{"formula": "BaRhO6I", "sg": "P312", "case": "at 5 GPa", "xc": "TASK", "calculated bandgap [eV]": 2.44}
{"formula": "SrPbGeSe4", "sg": "Ama2", "case": "applied [100]–[010] shear of +3.6%", "xc": "r2SCAN+rVV10", "calculated lowest direct band-gap energy E_dir [eV]": 1.909}
{"formula": "Hf-Rh compound Hf2Rh", "sg": "I4/mmm", "case": "at the lattice parameters of Ti2Rh", "xc": "WC", "near-Fermi-level density of states (DOS, window half-width ≈ 0.2 eV) [states/eV per atom]": 0.546, "mean Fermi speed [10⁵ m/s]": 4.378}
{"formula": "magnesium vanadium oxide MgV2O5", "sg": "Cmcm", "case": "applied [001]–[100] shear of +3.38%", "xc": "PBEsol+U", "magnetic moment per atom [μB/atom]": 0.25}
{"formula": "Hf-Pd compound HfPd7", "sg": "Fm-3m", "xc": "HSEsol", "near-Fermi-level density of states (DOS, window half-width ≈ 0.2 eV) [states/eV per atom]": 0.365}
{"formula": "Sc5SbBi4", "sg": "I4/m", "xc": "hybrid DFT (HSE06)", "near-Fermi-level density of states (DOS, window half-width ≈ 0.2 eV) [states/eV per atom]": 0.120}
{"formula": "Heusler NbCo2Al", "sg": "Fm-3m", "case": "under an applied pressure of 8 GPa", "xc": "DFT-LDA", "near-Fermi-level density of states (DOS, window half-width ≈ 0.2 eV) [states/eV per atom]": 0.772, "mean Fermi speed [10⁵ m/s]": 2.283, "spin polarization P close to the Fermi level [%]": 2.66, "highest spin magnetic moment among all atomic sites [Bohr magnetons]": 0.765, "expt.": "NbCo2Al (Fm-3m) at ambient pressure: ordered moment = 0.67 μB (for Co)"}
{"formula": "La-Ni-Al compound LaNiAl", "sg": "P-6m2", "xc": "DFT-LDA", "calculated bandgap [eV]": 0.00, "expt.": "LaNiAl (phase not stated): band gap = 0 eV (a metal, no gap)"}
{"formula": "RbKCu4Cl4I2", "sg": "Pm", "xc": "hybrid DFT (HSE06)", "remark": "doubtful", "directional harmonic mean hole mass ⟨1/m_h*⟩⁻¹ [m₀]": 2.507}
{"formula": "Mn-Fe-Ni compound Mn5Fe2Ni7", "sg": "P4/mmm", "xc": "hybrid DFT (HSE06)", "formation energy [eV per atom]": -0.34}
{"formula": "scheelite-type CaSeO4", "case": "at the lattice parameters of CaMoO4", "xc": "SCAN", "remark": "doubtful", "directional harmonic mean hole mass ⟨1/m_h*⟩⁻¹ [m₀]": 6.151}
{"formula": "Rb2NaZnF6", "sg": "Fm-3m", "xc": "hybrid DFT (HSE06)", "near-Fermi-level density of states (DOS, window half-width ≈ 0.2 eV) [states/eV per atom]": 0.660}